Computed values

When monoclinic HfTi2IrSi4 (Pm) ((001) biaxial strain, ε_∥ = +3%, ε_⊥ = 0) is calculated with PBEsol, the DOS within ~0.2 eV of E_F is 0.524 states/eV per atom and the avg. in-plane stress (+ = tension) is 10.24 GPa.
We ran PBE on cubic Sm3InN (Pm-3m) (+1.5% uniaxial deformation along [001], cell otherwise fixed) and found that its DOS within ~0.2 eV of E_F is 4.021 states/eV per atom, its near-E_F spin polarization is 75.38 %, its largest atomic spin magnetic moment is 5.421 Bohr magnetons, its elastic strain energy is 1.455 meV per atom and its tension-positive uniaxial stress is 1.315 GPa.
We ran LDA on rhombohedral Y4GaSb (R-3m) and found that its DOS within ~0.2 eV of E_F is 0.912 states/eV per atom.
When NaLaRu2O6 (Amm2) is calculated with PBEsol, the DOS within ~0.2 eV of E_F is 0.605 states/eV per atom, the near-E_F spin polarization is -6.03 % and the largest atomic spin magnetic moment is 0.342 Bohr magnetons.
In experiments on unstrained NiFe (alloy, Fm-3m), the ordered moment is 2.6 μB (for Fe, neutron diffuse scattering). When rhombohedral NiFe (R-3m) ((0001) biaxial strain, ε_∥ = +1.5%, ε_⊥ = 0) is calculated with PBEsol, the DOS within ~0.2 eV of E_F is 0.913 states/eV per atom, the ⟨v_F⟩ is 3.413 10⁵ m/s, the near-E_F spin polarization is -56.48 %, the largest atomic spin magnetic moment is 2.479 Bohr magnetons and the avg. in-plane stress (+ = tension) is 6.507 GPa.
We ran PBEsol on L10 NiPd (P4/mmm) (+1.2% shear strain between [100] and [001]) and found that its DOS within ~0.2 eV of E_F is 1.698 states/eV per atom, its ⟨v_F⟩ is 2.721 10⁵ m/s, its near-E_F spin polarization is -76.55 % and its largest atomic spin magnetic moment is 0.804 Bohr magnetons.
When cubic Fe5Co3 (Im-3m) is calculated with PBE, the DOS within ~0.2 eV of E_F is 0.396 states/eV per atom, the near-E_F spin polarization is -16.80 % and the largest atomic spin magnetic moment is 2.734 Bohr magnetons.
When TiMo (Cmmm) is calculated with PBE, the DOS within ~0.2 eV of E_F is 1.219 states/eV per atom and the ⟨v_F⟩ is 4.375 10⁵ m/s.
We ran WC on L11 PtCu and found that its DOS within ~0.2 eV of E_F is 0.430 states/eV per atom and its ⟨v_F⟩ is 7.367 10⁵ m/s.
When AuCu3-type ScIn3 (Pm-3m) (-1.5% biaxial strain in the (111) plane) is calculated with PBEsol, the DOS within ~0.2 eV of E_F is 0.501 states/eV per atom, the elastic strain energy is 4.097 meV per atom and the avg. in-plane stress (+ = tension) is -1.911 GPa.
We ran LDA on InLiO (P4/mmm) (-1.6% biaxial strain in the (110) plane) and found that its DOS within ~0.2 eV of E_F is 0.149 states/eV per atom, its elastic strain energy is 4.441 meV per atom and its avg. in-plane stress (+ = tension) is -3.255 GPa.
We ran MS2 on a two-dimensional (2D) nanosheet of MoReSe3S (+2.4% uniaxial strain along the shortest lattice vector) and found that its DOS within ~0.2 eV of E_F is 0.524 states/eV per atom.
When hexagonal tantalum carbide (TaC) (P63/mmc) (at the lattice parameters of TaN) is calculated with revPBE, the DOS within ~0.2 eV of E_F is 0.617 states/eV per atom and the ⟨v_F⟩ is 4.550 10⁵ m/s.
We ran PBEsol on monoclinic SiSn (P2/c) and found that its DOS within ~0.2 eV of E_F is 0.452 states/eV per atom and its ⟨v_F⟩ is 9.341 10⁵ m/s.
When hexagonal BaPbV2Se6 (P-6m2) (at 4 gigapascals) is calculated with PBEsol, the DOS within ~0.2 eV of E_F is 0.816 states/eV per atom, the near-E_F spin polarization is 73.20 % and the largest atomic spin magnetic moment is 0.843 Bohr magnetons.
When rhombohedral InGaAs2 (R-3m) is calculated with vdW-DF-cx, the DOS within ~0.2 eV of E_F is 0.568 states/eV per atom.
When Ti2CS2 (I4/mmm) (+1% biaxial strain in the (001) plane) is calculated with LDA (VWN) (remark: doubtful), the DOS within ~0.2 eV of E_F is 0.301 states/eV per atom.
We ran PBE on PbAu2ZrSe4 (Imm2) and found that its DOS within ~0.2 eV of E_F is 0.241 states/eV per atom.
We ran PBEsol on orthorhombic PdNiSi2 (Pmn21) (uniaxial strain ∥ [010]: +2.4%) and found that its DOS within ~0.2 eV of E_F is 0.273 states/eV per atom, its elastic strain energy is 3.627 meV per atom and its tension-positive uniaxial stress is 2.690 GPa.
When rhombohedral W2CTa (R-3m) is calculated with PBEsol+SOC, the DOS within ~0.2 eV of E_F is 0.610 states/eV per atom and the ⟨v_F⟩ is 3.571 10⁵ m/s.
We ran PBE on tetragonal AuGaTe2 (P4/nmm) and found that its DOS within ~0.2 eV of E_F is 0.416 states/eV per atom.
When orthorhombic ScTaNb2Mn2 (Imm2) (at 10 gigapascals) is calculated with PBEsol, the DOS within ~0.2 eV of E_F is 0.711 states/eV per atom.
When shandite Ni3Sn2S2 (at 10 gigapascals) is calculated with PBE, the DOS within ~0.2 eV of E_F is 0.458 states/eV per atom.
When hexagonal Hf2V (P-6m2) is calculated with PBE, the DOS within ~0.2 eV of E_F is 1.024 states/eV per atom and the ⟨v_F⟩ is 2.733 10⁵ m/s.